{"compound": "Ga₂AlP₃", "space_group": "I4̄m2, no. 119", "system": "(001) biaxial strain, ε = +0.75%", "method": "r²SCAN", "lattice constant a [Å]": 3.889, "lattice constant c [Å]": 16.25, "density [g/cm³]": 3.505, "mean distance to the nearest neighbour [Å]": 2.368, "shortest distance from P to its first shell of neighbours [Å]": 2.368, "longest distance from P to its first shell of neighbours [Å]": 2.372}
{"compound": "TaW₅", "space_group": "Cmmm, no. 65", "method": "r²SCAN", "lattice constant a [Å]": 4.504, "lattice constant b [Å]": 9.573, "lattice constant c [Å]": 4.504, "density [g/cm³]": 18.81, "mean distance to the nearest neighbour [Å]": 2.749, "shortest distance from W to its first shell of neighbours [Å]": 2.737}
{"compound": "LaSc2NC2", "space_group": "P-3m1", "method": "PBEsol", "lattice constant a [Å]": 3.359, "lattice constant c [Å]": 8.619, "density [g/cm³]": 5.261, "mean distance to the nearest neighbour [Å]": 2.370}
{"compound": "Ti₅In", "space_group": "P6̄2m, no. 189", "system": "(0001) biaxial strain, ε = -0.5%", "method": "r²SCAN", "lattice constant a [Å]": 5.074, "lattice constant c [Å]": 4.773, "density [g/cm³]": 5.527, "mean distance to the nearest neighbour [Å]": 2.906, "shortest distance from Ti to its first shell of neighbours [Å]": 2.888, "longest distance from Ti to its first shell of neighbours [Å]": 2.950}
{"compound": "LaYGa₂", "space_group": "Amm2, no. 38", "method": "r²SCAN", "lattice constant a [Å]": 4.158, "lattice constant b [Å]": 4.464, "lattice constant c [Å]": 11.29, "density [g/cm³]": 5.824, "mean distance to the nearest neighbour [Å]": 2.880}
{"compound": "ordered Hf₀.₅Ti₀.₅SnC₂", "space_group": "P3m1, no. 156", "system": "(112̄0) biaxial strain, ε = -3%", "method": "r²SCAN", "lattice constant a [Å]": 3.467, "lattice constant c [Å]": 11.09, "density [g/cm³]": 7.168, "mean distance to the nearest neighbour [Å]": 2.089, "shortest distance from Hf to its first shell of neighbours [Å]": 2.125, "longest distance from Hf to its first shell of neighbours [Å]": 2.149}
{"compound": "PbCO2Cl", "space_group": "C2/m", "system": "+1% biaxial strain in the (010) plane", "method": "r²SCAN", "lattice constant a [Å]": 5.990, "lattice constant b [Å]": 5.876, "lattice constant c [Å]": 9.568, "density [g/cm³]": 5.681, "mean distance to the nearest neighbour [Å]": 1.849, "shortest distance from Pb to its first shell of neighbours [Å]": 2.495, "lab value": "PbCO2Cl (C2/m): a = 5.941, b = 5.871, c = 9.421 Å (powder X-ray diffraction, on the paper's own axes)"}
{"compound": "VCuAs", "space_group": "P4/nmm, no. 129", "method": "r²SCAN", "lattice constant a [Å]": 3.705, "lattice constant c [Å]": 6.196, "density [g/cm³]": 7.397, "mean distance to the nearest neighbour [Å]": 2.496, "mean distance from Cu to its 9 nearest neighbours [Å]": 2.639}
{"compound": "TiSiO₄", "space_group": "P6₃mc, no. 186", "method": "HSE06", "lattice constant a [Å]": 5.567, "lattice constant c [Å]": 9.077, "density [g/cm³]": 1.908, "mean distance to the nearest neighbour [Å]": 1.646}
{"compound": "Ba₂CuAuO₄", "space_group": "P4/mmm, no. 123", "method": "r²SCAN", "lattice constant a [Å]": 3.826, "lattice constant c [Å]": 9.214, "density [g/cm³]": 7.376, "mean distance to the nearest neighbour [Å]": 2.147}
{"compound": "CaMg₂P₂", "space_group": "P3̄m1, no. 164", "method": "r²SCAN", "lattice constant a [Å]": 4.228, "lattice constant c [Å]": 6.952, "density [g/cm³]": 2.324, "mean distance to the nearest neighbour [Å]": 2.651}
{"compound": "ordered Ga₀.₅Al₂.₅N₂P", "space_group": "P3m1, no. 156", "method": "r²SCAN", "lattice constant a [Å]": 3.339, "lattice constant c [Å]": 16.52, "density [g/cm³]": 3.360, "mean distance to the nearest neighbour [Å]": 1.977, "shortest distance from Ga to its first shell of neighbours [Å]": 1.979, "longest distance from Ga to its first shell of neighbours [Å]": 2.203}
{"compound": "LaAgSi", "space_group": "I41md", "system": "-1.2% biaxial strain in the (001) plane", "method": "r²SCAN", "lattice constant a [Å]": 4.271, "lattice constant c [Å]": 15.44, "density [g/cm³]": 6.479, "mean distance to the nearest neighbour [Å]": 2.758, "shortest distance from La to its first shell of neighbours [Å]": 3.268, "longest distance from La to its first shell of neighbours [Å]": 3.375}
{"compound": "V2Co", "space_group": "I4/mcm", "method": "r²SCAN", "lattice constant a [Å]": 5.625, "lattice constant c [Å]": 4.700, "density [g/cm³]": 7.181, "mean distance to the nearest neighbour [Å]": 2.401, "mean distance from V to its 15 nearest neighbours [Å]": 2.768}
{"compound": "LiAgPb2I6", "space_group": "R3", "system": "at 8 GPa", "method": "r²SCAN", "lattice constant a [Å]": 7.438, "lattice constant c [Å]": 19.09, "density [g/cm³]": 7.029, "mean distance to the nearest neighbour [Å]": 2.820, "shortest distance from I to its first shell of neighbours [Å]": 2.732, "longest distance from I to its first shell of neighbours [Å]": 3.167}
{"compound": "ordered Mg₀.₂₅Cd₀.₇₅O", "space_group": "P4̄3m, no. 215", "method": "HSE06", "lattice constant a [Å]": 4.940, "density [g/cm³]": 5.863, "mean distance to the nearest neighbour [Å]": 2.065, "shortest distance from O to its first shell of neighbours [Å]": 1.987, "longest distance from O to its first shell of neighbours [Å]": 2.194}